BaSn2S3 (I4/mmm) was studied in DFT (PBEsol), where its lowest optical phonon at the zone centre (negative if imaginary) equals -88.19 cm⁻¹. hexagonal Al₃AuY₃Ge₂ (#189) was studied in hybrid DFT (HSE06), where its density of states within about 0.2 eV of the Fermi level equals 0.382 states/eV per atom. monoclinic In₂TlCs₃O₆ (#12) was studied in DFT-LDA, where its volume equals 16.9 Å³/atom. CuAt (F-43m) was studied in DFT (PBEsol), where its energy of formation equals -0.07 eV/atom. tetragonal Au₃Ta₂ (#129) was studied in DFT-LDA, where its density of states within about 0.2 eV of the Fermi level equals 0.714 states/eV per atom. Within PET-OMAD-S (machine-learned potential), In2Al3P3Sb2 (R3m) is found to have a lowest optical phonon at the zone centre (negative if imaginary) of 28.98 cm⁻¹. In2AlGa3As4P2 (Cm) was studied in DFT (PBEsol), where its computed band gap equals 0.15 eV. Within DFT (r2SCAN), tetragonal GaRh₂Ti (#139) is found to have an energy of formation of -0.96 eV/atom. Within hybrid DFT (HSE06), Hf3Fe2Ni (P4/mmm) (+1% uniaxial strain along [100]) is found to have a volume of 15.6 Å³/atom. orthorhombic AlBAsSb (#25) ((001) plane strained biaxially by +1%) was studied in DFT (PBEsol), where its volume equals 20.9 Å³/atom. rhombohedral Ga₂SrP₂ (#166) was studied in PET-OMat-S (machine-learned potential), where its lowest optical phonon at the zone centre (negative if imaginary) equals 84.57 cm⁻¹. Within DFT (r2SCAN), orthorhombic VHf₃Si₂ (#65) is found to have a highest zone-centre vibration of the computed cell of 367.0 cm⁻¹. Within LC-ωPBE, monoclinic Pb₂VI₆ (#12) is found to have a largest spin moment on one atom of 2.838 μB. cubic IrPtTiMg (#216) was studied in DFT (PBEsol), where its energy of formation equals -0.74 eV/atom. Within GFN1-xTB (tight binding), orthorhombic ordered Ga₀.₇₅In₀.₂₅P₀.₇₅Sb₀.₂₅ (#38) is found to have a bulk modulus of 70 GPa. tetradymite-type Sb₂SeTe₂ (at 1 GPa) was studied in r2SCAN+D3(BJ), where its lattice constant a equals 4.173 Å, its lattice constant c equals 29.82 Å, its density equals 6.399 g/cm³, its mean distance to the nearest neighbour equals 2.971 Å, its shortest distance from Sb to its first shell of neighbours equals 2.966 Å and its longest distance from Sb to its first shell of neighbours equals 2.991 Å. In experiments on Sb2SeTe2 (rhombohedral tetradymite, R-3m) at ambient pressure, a = 4.178, c = 29.896 Å (300 K, hexagonal setting, powder XRD). KNaIn2Si2 (P4mm) was studied in GAM, where its density of states within about 0.2 eV of the Fermi level equals 0.162 states/eV per atom. In4GaP3Sb2 (R3m) (at 2 GPa) was studied in hybrid DFT (HSE06), where its computed band gap equals 0.00 eV. Within GW (G0W0 from HSE06), trigonal PtSn₂S₃Se₃ (#156) (at 2 GPa) is found to have a computed band gap of 0.88 eV. Within BLYP, Cs2Li2SSe (P4mm) is found to have a lowest optical phonon at the zone centre (negative if imaginary) of 51.38 cm⁻¹. tetragonal Zn₂PdMo (#123) was studied in DFT (PBEsol), where its bulk modulus equals 182 GPa. Within GW (G0W0 from HSE06), vacancy-ordered double perovskite Rb2SnCl6 (Fm-3m) (+2% uniaxial strain along [001]) is found to have a computed smallest direct gap of 5.623 eV. In experiments on unstrained Rb2SnCl6 (Fm-3m), the optical gap is 4.42 eV (powder, diffuse reflectance). Within hybrid DFT (HSE06), trigonal NbTiSiC (#164) is found to have a computed band gap of 0.00 eV. Within hybrid DFT (HSE06), tetragonal CsHSe (#107) is found to have a computed smallest direct gap of 3.536 eV.